{"formula": "Y2CuAgSe4", "sg": "Pm", "xc": "DFT-HSE06", "lattice constant a [Å]": 6.713, "lattice constant b [Å]": 4.141, "lattice constant c [Å]": 7.154, "density [g/cm³]": 5.554, "mean distance to the nearest neighbour [Å]": 2.629}
{"formula": "α-PbO₂", "sg": "Pbcn, No. 60", "case": "ε_[001] = +0.8%, uniaxial", "xc": "DFT-r2SCAN", "lattice constant a [Å]": 5.033, "lattice constant b [Å]": 5.955, "lattice constant c [Å]": 5.533, "density [g/cm³]": 9.581, "mean distance to the nearest neighbour [Å]": 2.141, "shortest distance from O to its first shell of neighbours [Å]": 2.141, "experiment": "PbO2 (Pbcn): a = 4.947, b = 5.951, c = 5.497 Å (diffraction, on the paper's own axes); unstrained PbO2 (α, Pbcn): density 9.67 g/cm³"}
{"formula": "MgCdZn5O7", "sg": "R3m", "case": "at 5 GPa", "xc": "DFT-r2SCAN", "lattice constant a [Å]": 3.222, "lattice constant c [Å]": 56.18, "density [g/cm³]": 5.677, "mean distance to the nearest neighbour [Å]": 1.959, "shortest distance from Cd to its first shell of neighbours [Å]": 2.138, "longest distance from Cd to its first shell of neighbours [Å]": 2.180}
{"formula": "monoclinic LiAuH₂S₂", "sg": "Pm, No. 6", "xc": "DFT-PBEsol", "lattice constant a [Å]": 4.568, "lattice constant c [Å]": 4.808, "density [g/cm³]": 4.787, "mean distance to the nearest neighbour [Å]": 1.716, "β of the conventional cell [°]": 94.45, "shortest distance from Li to its first shell of neighbours [Å]": 2.464}